* monoclinic CuAuS₄Cl₂ (C2): r2SCAN+D3(BJ) effective mass of electrons 0.48 m0
* rhombohedral Pb₄SnSSe₄ (R3m): r²SCAN heat of formation -0.62 eV per atom
* tetragonal calcium yttrium gallium silicide (Ca₂Y₆Ga₃Si) (I4mm): SevenNet-l3i5 (machine-learned potential) (remark: doubtful: it relaxed to a cell whose proportions differ from the given one's by over 8%) cell volume per atom 27.0 A^3/atom
* tetragonal Ag-Al compound Ag₈Al (I4/mmm), under biaxial strain of -3% in the (110) plane: r²SCAN strain component in the direction normal to (110) 4.511 %
* cubic iron rhodium cobalt silicide (FeRhCoSi) (F4̄3m), uniaxially strained by +2% along [001], zero transverse strain: r²SCAN wavenumber of the lowest-lying optical phonon at the Brillouin zone centre (negative if imaginary) 195.2 cm-1
* rhombohedral SbCrF₆ (R3̄): PBEsol+DMFT maximum long-time d-shell magnetic moment in the paramagnetic phase 2.950 μ_B, max. instantaneous d moment 3.035 μ_B
* Ga2Al3N5 (Imm2), at 5 GPa: r²SCAN distance from N to its farthest first-shell neighbor 1.947 Å, relative volume change -2.281 %
* rhombohedral Sr-Ca-Rh-Ga compound SrCaRhGa (R3m): GGA-PBEsol (remark: without LO-TO splitting) ω_max(Γ) 234 cm-1
* cubic Li-Ta-Pt-Hg compound LiTaPtHg (F4̄3m), lattice parameters set to LiTaPtZn values: HSE06 calculated direct gap E_g,dir 1.716 eV
* rhombohedral lutetium bismuth oxide (LuBiO₃) (R3̄), at 2 gigapascals: HSE06 calculated bandgap energy 3.64 eV
* TaAgPtPd (I-4m2): SevenNet-0 (machine-learned potential) wavenumber of the lowest-lying optical phonon at the Brillouin zone centre (negative if imaginary) 92.72 cm-1
* Na2YBiO4 (P2/m): HSE06 (remark: without LO-TO splitting) ω_max(Γ) 490 cm-1
* alpha-beryllium diiodide: HSE06+D3(BJ) calculated bandgap energy 4.85 eV
* rhombohedral Pb₃CdS₂Se₂ (R3m), +2.4% [112̄0]/[11̄00] shear strain: r²SCAN (remark: without LO-TO splitting) ω_max(Γ) 235 cm-1
* Zr3CuAl3Si2 (P-62m): HSE06 calculated bandgap energy 0.00 eV
* β-trisilicon tetranitride, uniaxial strain ∥ [0001]: -2%: PET-OMat-S (machine-learned potential) lattice thermal conductivity at room temperature, averaged over x, y and z 155.8 W/m·K, κ_lat ⊥ c at room temperature 107.1 W/m·K, κ_ph ∥ c at room temperature 253.3 W/m·K, isotopically pure lattice thermal conductivity κ_pure at room temperature, averaged over x, y and z 162.8 W/m·K; vs lab value: unstrained Si3N4 (P63/m): thermal conductivity = 20 W/(m K) (ceramic, 298 K, hot-pressed 1900 °C, 4 wt% Y2O3 additive), thermal conductivity = 69 W/(m K) (in the basal plane, 300 K); unstrained Si3N4 (β, P63/m): thermal conductivity = 180 W/(m K) (along c, individual grain in sintered ceramic, thermoreflectance microscopy)
* In3GaSe4 (R3m), +1.6% uniaxial strain along [11-20]: rVV10 ΔE vs. the undeformed cell 1.197 meV atom⁻¹, σ_uniaxial (tensile > 0) 0.806 GPa
* tetragonal Ti-Mo-Cu compound TiMoCu (P4/nmm): SCAN near-Fermi-level density of states (DOS, window half-width ≈ 0.2 eV) 0.482 states/eV per atom
* InGa3P3Sb (P3m1): SevenNet-0 (machine-learned potential) cell volume per atom 24.1 A^3/atom
* tetragonal Mo-Ru compound Mo₂Ru (I4/mmm), lattice parameters set to Ta₂Ru values: r²SCAN near-Fermi-level density of states (DOS, window half-width ≈ 0.2 eV) 1.219 states/eV per atom, mean magnitude of the group velocity on the Fermi surface 4.049 10⁵ m/s
* tetragonal Rb₂CdF₂Cl₂ (I4/mmm): r2SCAN+D4 heat of formation -2.40 eV per atom
* rhombohedral molybdenum tin sulfide (MoSn₂S₆) (R3̄): HISS calculated bandgap energy 0.00 eV
* GaAlN2 (R-3m), at 6 GPa: CAM-B3LYP calculated direct gap E_g,dir 7.554 eV
* Sc6WO12 (R-3), +5.4% shear strain between [1-100] and [0001]: SevenNet-0 (machine-learned potential) (remark: without LO-TO splitting) ω_max(Γ) 782 cm-1
* orthorhombic Ba₂Sb₂O₇ (Imma): r²SCAN heat of formation -2.24 eV per atom
* rhombohedral Ca₂AsPS₆ (R3): r2SCAN+D3(BJ) wavenumber of the lowest-lying optical phonon at the Brillouin zone centre (negative if imaginary) 40.57 cm-1
* L12 Ni3Sn (Pm-3m): SOGGA heat of formation -0.27 eV per atom; vs lab value: Ni3Sn (P63/mmc): formation enthalpy = -93.8 kJ/mol
* eta-Ti3N2 (R-3m), at 4.5 GPa: r²SCAN wavenumber of the lowest-lying optical phonon at the Brillouin zone centre (negative if imaginary) 159.1 cm-1
* tetragonal Ir-Pd-Au-Zn compound Ir₄PdAuZn₆ (I4/mmm), uniaxial strain ∥ [001]: +1%: HSE06 cell volume per atom 14.0 A^3/atom
* monoclinic barium hafnium bismuth oxide (BaHfBi₂O₈) (C2/m): MACE-MPA-0 (machine-learned potential) heat of formation -1.88 eV per atom
* orthorhombic ordered Cd₀.₅Hg₀.₂₅Zn₀.₂₅S₀.₂₅Te₀.₇₅ (Amm2): HSE06 directional harmonic mean hole mass ⟨1/m_h*⟩⁻¹ 0.184 m0, energy relative to the composition-weighted average of Cd₃ZnSTe₃ and Hg₃ZnSTe₃ in their Amm2 forms -9.283 meV atom⁻¹
* tetragonal Mg-Zr-Zn compound MgZrZn (P4/nmm): BLYP (remark: without LO-TO splitting) ω_max(Γ) 235 cm-1